{"formula": "C6H4ClNO2", "sg": "P1", "case": "at 4 GPa", "experiment": "C6H4ClNO2 (P1) at ambient pressure: volume = 11.08 Å³/atom (90 K, diffraction)", "xc": "DFT (LDA)", "volume per atom [Å³/atom]": 9}
{"formula": "Sc4IrAu2Zn", "sg": "R-3m", "xc": "DFT-PBEsol", "volume per atom [Å³/atom]": 18}
{"formula": "NbPt3", "sg": "Pm-3m", "case": "+1.5% strain along the [001] axis, no transverse cell relaxation", "xc": "AM05", "DOS within ~0.2 eV of EF [states/eV per atom]": 1.414, "⟨vF⟩ [10⁵ m/s]": 2.415}
{"formula": "Ca4Al4P4CN3", "sg": "I4mm", "xc": "DFT-PBEsol", "remark": "without LO-TO splitting", "highest phonon wavenumber at q = 0 (without LO–TO splitting) [cm-1]": 918}
{"formula": "NiPtBi2O8", "sg": "P2/m", "xc": "DFT (r2SCAN)", "net spin moment [μ_B/atom]": 0.1}
{"formula": "ScCuTe2", "sg": "R-3m", "xc": "r2SCAN+rVV10", "volume per atom [Å³/atom]": 24}
{"formula": "YbI2", "sg": "Pnma", "case": "constrained to the EuI2 lattice", "xc": "DD-r2SCANH", "remark": "4f levels left out", "calculated lowest direct band-gap energy E_dir [eV]": 5.295}
{"formula": "HgAl4P4Te", "sg": "R3m", "xc": "SCAN", "remark": "doubtful: it includes the strain energy of another functional's geometry", "formation enthalpy [eV per atom]": -0.5}
{"formula": "NdPd2Sn2", "sg": "I4/mmm", "case": "under uniaxial strain of -1% in the [100] direction", "xc": "HSEsol", "net spin moment [μ_B/atom]": 0.6}
{"formula": "TiCoPtAl", "sg": "F-43m", "xc": "DFT-PBEsol", "lowest ω_opt(Γ) (< 0 if imaginary) [cm-1]": 134.0}
{"formula": "Zr2Si", "sg": "I4/mmm", "experiment": "Zr2Si (I4/mcm): volume = 19.29 Å³/atom (diffraction)", "xc": "r2SCAN+D3(BJ)", "volume per atom [Å³/atom]": 19}
{"formula": "SrCoPdO6", "sg": "P-31m", "case": "under uniaxial strain of -1% in the [0001] direction", "xc": "DFT (r2SCAN)", "strain averaged over the two transverse directions [%]": 0.237}
{"formula": "Ge4SeTe3", "sg": "Pm", "case": "+1.6% uniaxial strain along [100]", "xc": "DFT (r2SCAN)", "remark": "doubtful: the gap is so narrow that the bands may be inverted", "hole eff. mass (directional harmonic avg.) [mₑ]": 0.129}
{"formula": "Ru2PtNiAl4", "sg": "P4mm", "xc": "LAK", "remark": "doubtful: it includes the strain energy of another functional's geometry", "formation enthalpy [eV per atom]": -0.8}
{"formula": "Pb5Si10C", "sg": "P3m1", "xc": "HSEsol", "DOS within ~0.4 eV of EF [states/eV per atom]": 0.163}
{"formula": "MgCdHgSe3", "sg": "C2221", "xc": "DFT-PBEsol", "volume per atom [Å³/atom]": 28}
{"formula": "GaTaO4", "sg": "Cmmm", "xc": "DFT (r2SCAN)", "polycrystalline transverse sound velocity [km/s]": 3.714, "elastic-constant Debye temperature TD [K]": 556.3}
{"formula": "CaZrNb2O8", "sg": "I-4m2", "xc": "SCAN+rVV10", "photon energy at which the absorption coefficient reaches 10 μm⁻¹ [eV]": 4.746, "spectral reflectance at 589 nm [%]": 13.47, "refractive index at 589 nm": 2.159, "extinction coefficient k at 589 nm": 0.000, "refractive index at 193 nm": 2.531, "extinction coefficient k at 193 nm": 0.982}
{"formula": "Co2Cu3In5", "sg": "P3m1", "case": "at p = 8 GPa", "xc": "DFT (r2SCAN)", "net spin moment [μ_B/atom]": 0.3}
{"formula": "GdVO4", "sg": "I41/amd", "case": "+1.5% uniaxial strain along [110], other dimensions held", "xc": "DFT (r2SCAN)", "net spin moment [μ_B/atom]": 1.2}
{"formula": "TlMnBr3", "sg": "Pm-3m", "xc": "DFT-PBEsol", "volume per atom [Å³/atom]": 28}
{"formula": "zinc-blende GaN", "sg": "F-43m", "case": "-2.4% uniaxial strain along [110], other dimensions held", "experiment": "unstrained GaN (zinc blende, F-43m): electronic permittivity = 5.35 (single crystal, 300 K); unstrained GaN (zincblende, F-43m): refractive index = 2.5 (at 413 nm)", "xc": "DFT-PBEsol", "lowest ω_opt(Γ) (< 0 if imaginary) [cm-1]": 550.3, "one-third of the trace of the high-frequency dielectric tensor": 5.840, "zero-frequency electronic refractive index (directional average)": 2.417}
{"formula": "C2H8CdN2O4Te2", "sg": "P21/c", "case": "at p = 8 GPa", "xc": "DFT (LDA)", "calculated lowest direct band-gap energy E_dir [eV]": 1.923}
{"formula": "LaSc3As4Te4", "sg": "Pm", "xc": "M08-SO", "remark": "doubtful", "calculated lowest direct band-gap energy E_dir [eV]": 2.236}